{"compound": "AgCu2PTe4", "space_group": "Aem2, orthorhombic", "method": "r²SCAN", "atomic volume [Å3/atom]": 27.0}
{"compound": "NaGaS2", "space_group": "I-42d", "system": "on the lattice of AgGaS2", "method": "PBEsol", "elastic stiffness coefficient c11 [GPa]": 82.26, "elastic stiffness coefficient c12 [GPa]": 69.15, "elastic stiffness coefficient c13 [GPa]": 66.23, "elastic stiffness coefficient c33 [GPa]": 71.02, "elastic stiffness coefficient c44 [GPa]": -35.08}
{"compound": "Sr2ZnPAs", "space_group": "Cmc2_1, orthorhombic", "method": "mBEEF", "theoretical Eg (direct) [eV]": 1.079}
{"compound": "Zr2FeNi9", "space_group": "P4/mmm, tetragonal", "method": "MACE-MPA-0 (machine-learned potential)", "elastic stiffness coefficient c44 [GPa]": 106.9, "ν_VRH": 0.296, "longitudinal wave speed cL in a polycrystal [km/s]": 6.036, "transverse acoustic velocity vT in polycrystalline form [km/s]": 3.250, "Debye temperature derived from elastic moduli [K]": 464.0}
{"compound": "RbKZnTe", "space_group": "F-43m, cubic", "system": "on the lattice of RbKHgTe", "method": "r²SCAN", "compression modulus [GPa]": 14}
{"compound": "Au6BBi2", "space_group": "Fm-3m, cubic", "method": "PBEsol", "Voigt–Reuss–Hill shear modulus [GPa]": 8.94, "Hill Young's modulus EH [GPa]": 26.22, "elastic stiffness coefficient c11 [GPa]": 156.3, "elastic stiffness coefficient c12 [GPa]": 116.9, "elastic stiffness coefficient c44 [GPa]": 4.93, "ν_VRH": 0.466}
{"compound": "Heusler TiFe2Sn", "space_group": "Fm-3m", "method": "LDA", "atomic volume [Å3/atom]": 12.9, "expt.": "volume 14.01 Å³/atom (diffraction)"}
{"compound": "Hf3S4SeTe", "space_group": "P3m1, trigonal", "method": "r2SCAN+D3(BJ)", "theoretical E_gap [eV]": 0.00}
{"compound": "Cs2CeCl6", "space_group": "P-3m1", "method": "PET-OMat-S (machine-learned potential)", "elastic stiffness coefficient c44 [GPa]": 2.74, "ν_VRH": 0.292, "longitudinal wave speed cL in a polycrystal [km/s]": 2.149, "transverse acoustic velocity vT in polycrystalline form [km/s]": 1.164, "Debye temperature derived from elastic moduli [K]": 117.7}
{"compound": "MnP-type vanadium monosulfide", "method": "SevenNet-l3i5 (machine-learned potential)", "atomic volume [Å3/atom]": 13.6, "expt.": "volume 14.11 Å³/atom (diffraction)"}
{"compound": "V6Ga2C", "space_group": "I4/mmm, tetragonal", "system": "-0.75% biaxial strain in the (100) plane", "method": "PET-MAD-S 1.6 (machine-learned potential)", "atomic volume [Å3/atom]": 12.7}
{"compound": "In3IrO6", "space_group": "R-3, rhombohedral", "method": "evGW0@r2SCAN", "theoretical Eg (direct) [eV]": 1.287}
{"compound": "Tm2Mn9Co3As7", "space_group": "Pm, monoclinic", "method": "PBE", "E_form [eV per atom]": -0.40}
{"compound": "UReB3", "space_group": "P6_3/mmc, hexagonal", "system": "+1.6% uniaxial strain along [11-20]", "method": "r²SCAN", "lowest optical phonon frequency at Γ (imaginary shown as negative) [cm-1]": 120.4}
{"compound": "CaSc2Zn6", "space_group": "P6/mmm, hexagonal", "method": "SG4", "density of electronic states g(E) within roughly 0.2 eV on either side of the Fermi level [states/eV per atom]": 0.607}
{"compound": "B19 TiPd", "space_group": "Pmma, orthorhombic", "system": "-2.4% uniaxial strain along [100]", "method": "SevenNet-l3i5 (machine-learned potential)", "strain energy [meV per atom]": 2.898, "axial stress under uniaxial loading (tensile positive) [GPa]": -2.435}
{"compound": "Ge2H4O2SSe", "space_group": "Pc, monoclinic", "method": "LDA", "theoretical E_gap [eV]": 1.99}
{"compound": "Nb5Mo3", "space_group": "P4/mmm", "system": "-1.6% uniaxial strain along [001]", "method": "r²SCAN", "atomic volume [Å3/atom]": 16.9}
{"compound": "IrF4", "space_group": "Fdd2", "system": "at 5 GPa", "method": "LDA", "remark": "doubtful: the smearing may have much effect on the result", "highest spin magnetic moment among all atomic sites [μB]": 0.681}
{"compound": "HfTi2Cu", "space_group": "P4/mmm, tetragonal", "method": "PBEsol", "atomic volume [Å3/atom]": 16.4}
{"compound": "Lu4InGaN2", "space_group": "P-6m2", "method": "PBEsol", "E_form [eV per atom]": -1.15}
{"compound": "Nb2Ti3Cu4", "space_group": "P-3m1", "system": "on the lattice of Nb2Ti3Mo4", "method": "SevenNet-l3i5 (machine-learned potential)", "Voigt–Reuss–Hill shear modulus [GPa]": 21.08, "Hill Young's modulus EH [GPa]": 58.47, "elastic stiffness coefficient c11 [GPa]": 131.9, "elastic stiffness coefficient c12 [GPa]": 65.28, "elastic stiffness coefficient c13 [GPa]": 54.37, "elastic stiffness coefficient c33 [GPa]": 164.8}
{"compound": "ScPt2Cd", "space_group": "P4/mmm", "method": "PET-MAD-S 1.6 (machine-learned potential)", "Voigt–Reuss–Hill shear modulus [GPa]": 45.21, "Hill Young's modulus EH [GPa]": 122.3, "elastic stiffness coefficient c11 [GPa]": 187.7, "elastic stiffness coefficient c12 [GPa]": 93.30, "elastic stiffness coefficient c13 [GPa]": 125.6, "elastic stiffness coefficient c33 [GPa]": 191.9}
{"compound": "MoTlCl6", "space_group": "Fm-3m", "method": "PBEsol", "magnetization M [Bohr magnetons per atom]": 0.12}
{"compound": "NaP3O4Br2", "space_group": "Amm2, orthorhombic", "method": "MACE-MPA-0 (machine-learned potential)", "atomic volume [Å3/atom]": 15.1}
{"compound": "CrRh2Pb", "space_group": "I4/mmm, tetragonal", "method": "MS0", "magnetization M [Bohr magnetons per atom]": 0.00}
{"compound": "Li6TaBiO8", "space_group": "Fmm2, orthorhombic", "method": "LDA", "theoretical Eg (direct) [eV]": 2.298}
{"compound": "ordered NbW0.5Mo0.5Co4", "space_group": "P3m1, trigonal", "method": "SevenNet-l3i5 (machine-learned potential)", "compression modulus [GPa]": 244}
{"compound": "Cu2MgCl4", "space_group": "Aem2, orthorhombic", "method": "PBEsol", "remark": "doubtful", "hole eff. mass (directional harmonic avg.) [m0]": 1.573}
{"compound": "C12H8O4S4", "space_group": "C222_1, orthorhombic", "system": "+1.2% biaxial strain in the (001) plane", "method": "rVV10", "remark": "doubtful", "hole eff. mass (directional harmonic avg.) [m0]": 8.134}
{"compound": "V3Cr3RhGa", "space_group": "R3, rhombohedral", "system": "on the lattice of V3Mo3RhGa", "method": "LDA", "magnetization M [Bohr magnetons per atom]": 0.30}
{"compound": "C10H18Br2N4S2Sn", "space_group": "P-1, triclinic", "method": "SCAN0", "theoretical E_gap [eV]": 5.47}